Simulation summary

La4Se3SPo2 (space group Cm) / r2SCAN / hole effective mass (harmonic mean over directions) 0.453 m₀ / polycrystalline shear modulus in the Voigt-Reuss-Hill approximation 19.61 GPa / E_Hill 52.01 GPa / highest zone-center phonon frequency of the computed cell 231.2 cm^-1 / excess enthalpy over a mechanical mixture of P-3m1 La2S2Po and P-3m1 La2Se2Po 5.714 meV per atom / Voigt-Reuss-Hill Poisson ratio ν_VRH 0.326
BiAsSe3 (space group R3m) / TASK / calculated direct band gap 0.894 eV
Nb4InGa (space group C2/m) / r2SCAN / density of electronic states g(E) within roughly 0.2 eV on either side of the Fermi level 0.879 states/eV per atom / polycrystalline shear modulus in the Voigt-Reuss-Hill approximation 55.27 GPa / E_Hill 148.3 GPa / Voigt-Reuss-Hill Poisson ratio ν_VRH 0.341 / longitudinal acoustic velocity (polycrystalline average) 5.209 km/s / S-wave velocity of the polycrystalline material 2.556 km/s
Cu2Ga2S3Se (space group Cm) / r2SCAN / hole effective mass (harmonic mean over directions) 0.578 m₀
Zn2ScPd2 (space group C2/m) / PET-MAD-S 1.6 (machine-learned potential) (remark: without LO-TO splitting) / ω_max(Γ) 223 cm^-1
Al6As5Sb (space group P3m1), +1.5% equibiaxial strain in (0001) / PBE0-1/3 / calculated band gap 2.45 eV
SnGe3O6 (space group R3), at a pressure of 0.5 GPa / SCAN+rVV10 / atomic volume 13.9 Å³ per atom
Ca3Se2Te (space group P-3m1), at a pressure of 3 GPa / SCAN / atomic volume 26.7 Å³ per atom
CuYTe2 (space group R3m) / LDA (remark: doubtful: it includes the strain energy of another functional's geometry) / formation energy from the elements -0.56 eV/atom
Cs2LiAlCl6 (space group Fm-3m), at a pressure of 1 GPa / r2SCAN+D4 (remark: without LO-TO splitting) / ω_max(Γ) 340 cm^-1
Sr3CaN2Br2 (space group R-3m) / r2SCAN+D3(BJ) / m_e* 0.48 m₀
strontium zirconium oxide (space group P63/mmc) / r2SCAN+rVV10 / atomic volume 14.7 Å³ per atom [experimental value: SrZrO3 (Pnma): volume 13.79 Å³/atom (diffraction)]
CuAuMnGeSe4 (space group I-4) / PBEsol / formation energy from the elements -0.16 eV/atom
Mg2ZnO3 (space group Immm) / SevenNet-0 (machine-learned potential) / formation energy from the elements -2.27 eV/atom
AlInGa2N2As2 (space group Pm), +4.5% equibiaxial strain in (001) / r2SCAN / lattice parameter along the a axis 6.178 Å / lattice parameter b 3.831 Å / lattice parameter c 6.192 Å / ρ_calc 5.203 g/cm^3 / average nearest-neighbor distance 2.155 Å / shortest Ga–X distance (X in the first shell) 1.981 Å
L1₂-ordered Pt3Ag / r2SCAN / atomic volume 15.6 Å³ per atom [experimental value: volume 14.83 Å³/atom (diffraction)]